Hg2O (space group Pn-3m); rSCAN (remark: doubtful); density of states within about 0.2 eV of the Fermi level 0.227 states/eV per atom
NiAs-type ZrTe; r2SCAN; density of states within about 0.2 eV of the Fermi level 0.402 states/eV per atom
L12 FePd3; PBEsol; density of states within about 0.2 eV of the Fermi level 0.869 states/eV per atom; mean Fermi velocity 2.797 10⁵ m/s; spin polarisation near the Fermi level -48.54 %; largest spin moment on one atom 3.206 μB; vs measured: ordered moment = 3 μB (for Fe, neutron diffraction)
Cs4Ge3S3 (space group Fmm2); r2SCAN (remark: doubtful); density of states within about 0.2 eV of the Fermi level 0.263 states/eV per atom
trigonal PtBi2 (space group P31m); PBEsol; density of states within about 0.2 eV of the Fermi level 0.414 states/eV per atom
VNb2CN2 (space group P-3m1); r2SCAN; density of states within about 0.2 eV of the Fermi level 0.632 states/eV per atom; spin polarisation near the Fermi level 50.63 %; largest spin moment on one atom 1.724 μB
SrCaTa2O6 (space group I-42m); PBEsol; density of states within about 0.2 eV of the Fermi level 0.260 states/eV per atom
Cu2GeSiO6 (space group R3); PBEsol; density of states within about 0.2 eV of the Fermi level 0.594 states/eV per atom; spin polarisation near the Fermi level -99.75 %; largest spin moment on one atom 0.631 μB
TaBiI (space group P3m1); rev-vdW-DF2; density of states within about 0.2 eV of the Fermi level 0.741 states/eV per atom; mean Fermi velocity 3.912 10⁵ m/s
Hf2TiRuN4 (space group Pmmm), at 2 GPa; LDA; density of states within about 0.2 eV of the Fermi level 0.479 states/eV per atom
CoAgGaSb (space group Pmn21); PBE; density of states within about 0.2 eV of the Fermi level 0.607 states/eV per atom
Lu2AuAlSe5 (space group P3m1), at 2 GPa; LDA; density of states within about 0.2 eV of the Fermi level 0.162 states/eV per atom